Simulation summary

tetragonal strontium gallium aluminum sulfide (SrGaAlS₄) (space group P4/nbm)
functional: PET-OMat-S (machine-learned potential)
volume: 24.3 Å³/atom

Ta2V3Co (space group R-3m), Nb substituting for V, 1 in 12
functional: MS-B86bl
density of states within about 0.4 eV of the Fermi level: 1.067 states/eV per atom

tetragonal intermetallic Ag₉Cu (space group P4/m), (110) surface plane, 9.0 Å film
functional: r²SCAN
remark: doubtful: the cell, or its vacuum, may be too small for this result
work function: 4.19 eV

Zn2Cl3Br (space group Pmm2), Cd substituting for Zn (next to 2 Br and 2 Cl), 1 in 8
functional: r2SCAN+D3(BJ)
substitution energy: 0.25 eV

orthorhombic intermetallic Ti₂Al (space group Pnma), (010) surface plane, 9.0 Å film
functional: HSEsol
work function: 4.50 eV

CrMnAl (space group I4mm)
functional: MACE-MPA-0 (machine-learned potential)
elastic constant C44: 116.1 GPa
Poisson's ratio (Hill average): 0.230
longitudinal speed of sound in a polycrystal: 6.810 km/s
transverse speed of sound in a polycrystal: 4.032 km/s
elastic Debye temperature: 577.8 K

rhombohedral intermetallic Zr₂ZnGa₃ (space group R3̄m)
functional: HSE06
density of states within about 0.4 eV of the Fermi level: 0.382 states/eV per atom

orthorhombic intermetallic Pt₃Cu₅ (space group Cmmm), substitutional zinc on the copper site (site 1 of 3), 1 in 20
functional: PET-MAD-S 1.6 (machine-learned potential)
substitution energy: -0.75 eV

monoclinic Ge4 Si5 Sn3 (space group Cm), substitutional indium on the tin site (next to 2 Ge, 1 Si and 1 Sn), 1 in 6
functional: LDA
density of states within about 0.4 eV of the Fermi level: 0.114 states/eV per atom

cubic intermetallic LaYOs₄ (space group F4̄3m), substitutional lutetium on the yttrium site, 1 in 4
functional: HSE06
substitution energy: -0.03 eV

tetragonal ordered In₀.₈Al₀.₂P (space group I4̄m2), (100) surface plane, 6.1 Å film
functional: MGGAC
computed smallest direct gap: 1.260 eV
measured: In0.8Al0.2P (P63mc): band gap 1.8 eV (nanostructure, 300 K, broad cathodoluminescence peak assigned to the shell)

orthorhombic niobium nickel silicide (NbNiSi) (space group Pnma)
functional: PBEsol
bulk modulus: 223 GPa

orthorhombic hafnium tin sulfide (HfSnS₄) (space group Pmc2₁), atomically thin sheet, 2 layers
functional: rVV10
cleavage energy: 0.36 J/m2

cubic intermetallic TiCoNiCu (space group F4̄3m)
functional: r²SCAN
lattice constant a: 5.718 Å

B2 TiRu
functional: HISS
density of states within about 0.4 eV of the Fermi level: 0.132 states/eV per atom

hexagonal potassium lutetium oxide (KLuO₂) (space group P6₃/mmc), (112̄0) surface plane, 8.4 Å film
functional: MACE-MPA-0 (machine-learned potential)
surface energy: 1.02 J/m2

rhombohedral intermetallic Sc₃Pt₄In (space group R3̄m), (101̄0) surface plane, 6.6 Å film
functional: r²SCAN
density of states within about 0.2 eV of the Fermi level: 0.544 states/eV per atom

tetragonal intermetallic Au₅Ag₂Cu (space group I4/mmm)
functional: EAM (force field)
volume: 16.3 Å³/atom

RuZnSn4 (space group I4/mcm), neutral Ru-on-Zn antisite, 24-atom cell, from the pure elements
functional: PBEsol
defect formation energy: 0.44 eV

tetragonal intermetallic Ba₂Mg₄Sn₃Bi (space group P4̄m2), neutral magnesium vacancy (site 2 of 3), 30-atom cell, from the pure elements
functional: HSE06
remark: doubtful: it includes the strain energy of another functional's geometry
defect formation energy: 2.01 eV

orthorhombic scandium indium aluminum nitride (Sc₄In₂AlN₇) (space group Imm2)
functional: r2SCAN+D3(BJ)
computed widest gap near the Fermi level: 1.649 eV
computed gap between filled and empty levels: 1.649 eV

monoclinic Hf1 Nb1 Se1 Te3 (space group Pm), neutral niobium vacancy, 24-atom cell
functional: r2SCAN+D3(BJ)
density of states within about 0.4 eV of the Fermi level: 0.439 states/eV per atom

Ca3Sc2HfAs6 (space group C2/m), neutral Hf-on-As antisite (site 2 of 2), 36-atom cell, from the pure elements
functional: PET-MAD-S 1.6 (machine-learned potential)
defect formation energy: 2.53 eV

tetragonal yttrium palladium silicide (YPd₂Si₂) (space group I4/mmm), (100) surface plane, 6.1 Å film
functional: r2SCAN+SOC
density of states within about 0.2 eV of the Fermi level: 0.614 states/eV per atom